PBE+D3(BJ) gives the neutral point defect V_{O} in MgPbO2 (space group P4mm, tetragonal) (supercell of 32 atoms) a calculated largest gap near E_F of 0.900 eV and a calculated highest occupied to lowest unoccupied eigenvalue gap of 0.000 eV. As measured, undoped MoSe2 (P63/mmc) has a band gap of 1.09 eV (indirect). HSE06@PBE predicts that a neutral Se vacancy in 2H-MoSe2 (space group P63/mmc) (24-atom cell) has a calculated largest gap near E_F of 0.765 eV and a calculated highest occupied to lowest unoccupied eigenvalue gap of 0.765 eV. Measurements on MnGa2S4 (I-4) find a band gap of 3.75 eV (single crystal, along c, spectroscopic ellipsometry). PBEsol+U gives defect chalcopyrite manganese gallium sulfide a calculated largest gap near E_F of 1.911 eV and a calculated highest occupied to lowest unoccupied eigenvalue gap of 1.911 eV. HSE06@PBE gives Ga3AlP2As2 (space group R3m, rhombohedral) a calculated largest gap near E_F of 1.959 eV and a calculated highest occupied to lowest unoccupied eigenvalue gap of 1.959 eV. HSE06@PBE gives Ba2ZnO3 (space group C2/c) a calculated largest gap near E_F of 4.561 eV and a calculated highest occupied to lowest unoccupied eigenvalue gap of 4.561 eV. rev-vdW-DF2 predicts that the neutral point defect V_{S} (site 1 of 3) in ordered WS1.5Se0.5 (space group P3m1, trigonal) (supercell of 24 atoms) has a calculated largest gap near E_F of 0.205 eV and a calculated highest occupied to lowest unoccupied eigenvalue gap of 0.205 eV. r2SCAN0 predicts that Al2TaNbO8 (space group Pnc2, orthorhombic) has a calculated largest gap near E_F of 5.623 eV and a calculated highest occupied to lowest unoccupied eigenvalue gap of 5.623 eV. LDA predicts that the neutral point defect V_{Zn} (site 4 of 4) in MgZn2Te3 (space group P3m1, trigonal) (supercell of 36 atoms) has a calculated largest gap near E_F of 0.903 eV and a calculated highest occupied to lowest unoccupied eigenvalue gap of 0.000 eV. PBE predicts that lead zirconate titanate 50/50 (space group P4mm, tetragonal) has a calculated largest gap near E_F of 1.639 eV and a calculated highest occupied to lowest unoccupied eigenvalue gap of 1.639 eV. HSE06@PBE gives the neutral point defect V_{O} (next to 1 Ge and 2 Sn) in ordered Sn0.75Ge0.25O2 (space group R-3, rhombohedral) (supercell of 24 atoms) a calculated largest gap near E_F of 1.949 eV and a calculated highest occupied to lowest unoccupied eigenvalue gap of 1.949 eV. As measured, undoped ZrO2 (tetragonal, P42/nmc) has a band gap of 5.8 eV. AM05 gives the point defect Ta_{Zr} in tetragonal zirconium(IV) oxide (site fraction 1/8) a calculated largest gap near E_F of 3.817 eV and a calculated highest occupied to lowest unoccupied eigenvalue gap of 0.000 eV. r2SCAN0 gives the neutral point defect In_{Al} (site 1 of 2) in Al2InGaO6 (space group R3, rhombohedral) (supercell of 40 atoms) a calculated largest gap near E_F of 6.035 eV and a calculated highest occupied to lowest unoccupied eigenvalue gap of 6.035 eV. Experiment gives MgZnO2 (alloy, P63mc) a band gap of 4.5 eV (film). RPBE+D4 predicts that a neutral O vacancy (next to 1 Mg and 3 Zn) in MgZnO2 (space group P3m1) (32-atom cell) has a calculated largest gap near E_F of 1.762 eV and a calculated highest occupied to lowest unoccupied eigenvalue gap of 1.762 eV. In the lab, Al0.5In0.5N (alloy, wurtzite, P63mc) shows an optical gap of 2.56 eV (film, sputtered on sapphire, degenerate n-type 10^20-10^21 cm-3, Burstein-Moss shifted). PBEsol gives InAlN2 (space group P3m1) (under +1.5% of biaxial strain in the (0001) plane (on the ordered crystal's own axes)) a calculated largest gap near E_F of 0.865 eV and a calculated highest occupied to lowest unoccupied eigenvalue gap of 0.865 eV. rVV10 gives the point defect Zn_{Al} in AlHfN2F (space group P-6m2, hexagonal) (25% Zn doping) a calculated largest gap near E_F of 1.612 eV and a calculated highest occupied to lowest unoccupied eigenvalue gap of 0.000 eV. Experimentally, undoped CaS (Fm-3m) has a band gap of 4.43 eV. PBE gives P substituting for S in rock-salt CaS (space group Fm-3m) (12.5% P) a calculated largest gap near E_F of 1.588 eV and a calculated highest occupied to lowest unoccupied eigenvalue gap of 0.000 eV. HSE06 predicts that Sc2In3Al3N8 (space group Cmm2, orthorhombic) has a calculated largest gap near E_F of 2.642 eV and a calculated highest occupied to lowest unoccupied eigenvalue gap of 2.642 eV. In experiments on GaN (F-43m), the band gap is 3.23 eV (zincblende, 298 K). HSE06@PBE gives zinc-blende gallium mononitride (space group F-43m, cubic) a calculated largest gap near E_F of 2.751 eV and a calculated highest occupied to lowest unoccupied eigenvalue gap of 2.751 eV. HSE06+D3(BJ) predicts that the neutral point defect Y_{Sc} (site 1 of 2) in YSc2In3N6 (space group Cm, monoclinic) (supercell of 24 atoms) has a calculated largest gap near E_F of 2.571 eV and a calculated highest occupied to lowest unoccupied eigenvalue gap of 2.571 eV. In the lab, CdSe (F-43m) shows a band gap of 1.7 eV (zincblende, 300 K). PW91 gives cubic cadmium(II) selenide (space group F-43m, cubic) a calculated largest gap near E_F of 0.578 eV and a calculated highest occupied to lowest unoccupied eigenvalue gap of 0.578 eV. PBE+D3(BJ) predicts that the point defect P_{Te} in Mo2SSe2Te (space group P3m1, trigonal) (site fraction 1/4) has a calculated largest gap near E_F of 0.330 eV and a calculated highest occupied to lowest unoccupied eigenvalue gap of 0.000 eV. r2SCAN gives Ge5HfN8 (space group Pm, monoclinic) a calculated largest gap near E_F of 1.948 eV and a calculated highest occupied to lowest unoccupied eigenvalue gap of 1.948 eV. HSE06 predicts that a neutral S-on-Se antisite in Sn3S2Se (space group P-3m1) (24-atom cell) (remark: doubtful: the k-points may have missed a band edge, or a crossing of bands) has a calculated largest gap near E_F of 0.333 eV and a calculated highest occupied to lowest unoccupied eigenvalue gap of 0.333 eV. PBEsol+D3 predicts that the point defect Hg_{Na} in NaHTeO4 (space group P2_1/c, monoclinic) (site fraction 1/4) has a calculated largest gap near E_F of 1.508 eV and a calculated highest occupied to lowest unoccupied eigenvalue gap of 0.000 eV. In experiments on Ga0.8Al0.2As (alloy, F-43m), the band gap is 1.76 eV (film, low temperature, -400 mV bias, photocurrent onset). PBEsol gives the neutral point defect Ga_{As} (next to 4 Ga) in ordered Ga0.8Al0.2As (space group Imm2, orthorhombic) (supercell of 30 atoms) a calculated largest gap near E_F of 0.247 eV and a calculated highest occupied to lowest unoccupied eigenvalue gap of 0.000 eV. HSE03 predicts that the point defect C_{N} (site 4 of 8) in GeSi2N4 (space group Pm, monoclinic) (site fraction 1/16) has a calculated largest gap near E_F of 2.628 eV, a calculated highest occupied to lowest unoccupied eigenvalue gap of 1.871 eV, a M_tot per cell of 1 μB and a maximum local spin moment of 0.382 μB. PBE predicts that K2GeAs2 (space group Ibam) has a calculated largest gap near E_F of 0.846 eV and a calculated highest occupied to lowest unoccupied eigenvalue gap of 0.846 eV. LDA predicts that the point defect Pb_{In} (site 1 of 2) in Y2Sc3In2N7 (space group Imm2, orthorhombic) (site fraction 1/4) has a calculated largest gap near E_F of 0.450 eV and a calculated highest occupied to lowest unoccupied eigenvalue gap of 0.000 eV. When In0.5Ga0.5N (alloy, wurtzite, P63mc) is measured, the band gap is 1.75 eV (film, 295 K, optical absorption). HSE06@PBE predicts that the neutral point defect In_{Ga} in ordered In0.5Ga0.5N (space group P3m1, trigonal) (supercell of 36 atoms) has a calculated largest gap near E_F of 1.369 eV and a calculated highest occupied to lowest unoccupied eigenvalue gap of 1.369 eV. HSEsol gives the point defect Ga_{Al} in lead aluminate (space group Ama2, orthorhombic) (site fraction 1/12) a calculated largest gap near E_F of 5.054 eV and a calculated highest occupied to lowest unoccupied eigenvalue gap of 5.054 eV. PBE+D3(BJ) gives In2GaAlO6 (space group R3, rhombohedral) a calculated largest gap near E_F of 2.174 eV and a calculated highest occupied to lowest unoccupied eigenvalue gap of 2.174 eV. PBE0 predicts that the neutral point defect Bi_{Sb} in La4BiSb3 (space group Pm-3m, cubic) (supercell of 32 atoms) has a calculated largest gap near E_F of 1.066 eV and a calculated highest occupied to lowest unoccupied eigenvalue gap of 1.066 eV.